DFT results

With r2SCAN, we obtain for Lu2Si2O7 (P43212) a shear modulus G of 82.0 GPa, a Young's modulus of 212 GPa, a ν of 0.29, a density of 6.70 g/cm³, a bulk modulus B of 171 GPa and a universal anisotropy of 0.53. Experimentally, Lu2Si2O7 (beta (type C), C2/m) has a Young's modulus of 198 GPa (ceramic, 300 K, nanoindentation). Experimentally, Lu2Si2O7 (thortveitite type, monoclinic, C2/m) has a density of 6.23 g/cm³.

Calculations on ZrNi5Si (P4/mmm, no. 123) with r2SCAN yield a mean Zr Bader volume of 12.1 Å^3, a mean Ni Bader volume of 13.0 Å^3 and a mean Si Bader volume of 10.9 Å^3.

With r2SCAN, we obtain for V3SiC2 (P6_3/mmc, no. 194) an imaginary dielectric function ε2 (interband only) at 3 eV of 16 and an imaginary dielectric function ε2 (interband only) at 5 eV of 14.

Calculations on copper silver sulfide (AgCuS) (Cmcm, no. 63) with r2SCAN yield a m*h,a of 0.24 m_0, a hole effective mass along the b axis of 0.81 m_0 and a hole eff. mass (c direction) of 2.5 m_0.

Calculations on Ag3HfTe4 (P-43m, no. 215) with r2SCAN+rVV10 yield an unscreened plasma energy of the conduction electrons of 2.21 eV, a lowest plasmon energy of 13.08 eV, a total solar absorptance of an opaque surface of 75 %, a T_lum (film thickness 10 nm) of 84 % and an average interband ε₂ between 800 and 2500 nm of 3.9.

With r2SCAN, we obtain for AuGeS (Amm2, no. 38) a bare plasma frequency ωpl of 4.97 eV, a Fermi-surface rms average of vF of 7.50 ×10⁵ m/s, a figure of merit ρ0λ of 16.3 ×10⁻¹⁶ Ω m², a smallest intraband plasma frequency of 3.33 eV, an ωp,max of 6.01 eV and a product of resistivity and electron mean free path along the most favourable axis of 11.8 ×10⁻¹⁶ Ω m².

With r2SCAN with spin–orbit coupling, we obtain for CsOH·3H2O (P2_1/c, no. 14) a valence-band spin splitting of 0.00 meV, a valence-band spin-splitting strength αv of 0.00 eV Å, a spin splitting ΔCB of 0.00 meV and a linear spin-splitting coefficient of the conduction band of 0.00 eV Å.

Calculations on BaHo2CuO5 (Pnma) with r2SCAN yield a 44 component of the elastic stiffness tensor in Voigt notation of 62.9 GPa, a 55 component of the elastic stiffness tensor in Voigt notation of 95.0 GPa and a 66 component of the elastic stiffness tensor in Voigt notation of 58.0 GPa.

With r2SCAN, we obtain for Ba2SrWO6 (P2_1/c, no. 14) a closest W–O contact distance of 1.93 Å, a closest Sr–O contact distance of 2.43 Å and a closest Ba–O contact distance of 2.69 Å.

Calculations on Rb2Cu2ZrTe4 (C222, no. 21) with r2SCAN+rVV10 yield an energy separation ΔE to the next valence band of 0.48 eV.

With r2SCAN+U, we obtain for CuCoF4 (Cmmm) a magnitude of the Co quadrupole coupling constant of 93.5 MHz and a maximum cobalt nuclear quadrupole resonance (NQR) frequency of 19.7 MHz.

Calculations on V4Rh4Ir5 (I4/m, no. 87) with r2SCAN yield an imaginary dielectric function ε2 (interband only) at 3 eV of 28 and an imaginary dielectric function ε2 (interband only) at 5 eV of 8.4.

Calculations on Ti6BN3 (P21/m) with r2SCAN yield an average interband ε₂ between 800 and 2500 nm of 36.

Calculations on YAg2ScSe4 (P2/m, no. 10) with r2SCAN yield a 44 component of the elastic stiffness tensor in Voigt notation of 32.4 GPa, a 55 component of the elastic stiffness tensor in Voigt notation of 15.5 GPa, a 66 component of the elastic stiffness tensor in Voigt notation of 7.9 GPa, a 15 component of the elastic stiffness tensor in Voigt notation of 5.1 GPa, a 25 component of the elastic stiffness tensor in Voigt notation of 2.9 GPa and a 35 component of the elastic stiffness tensor in Voigt notation of -14.1 GPa.

With r2SCAN, we obtain for Rh5Pt4Ga4 (I4/m) an ε′(633 nm) of -7.4 and an imaginary part of the relative permittivity at 633 nm of 25.

With r2SCAN, we obtain for SrAuGa3 (I4mm) a Sr 4d partial density of states at the Fermi level per eV per Sr atom of 0.33, an Au 5d partial density of states at the Fermi level per eV per Au atom of 0.084, a Ga 4s partial density of states at the Fermi level per eV per Ga atom of 0.061 and a Ga 4p partial density of states at the Fermi level per eV per Ga atom of 0.31.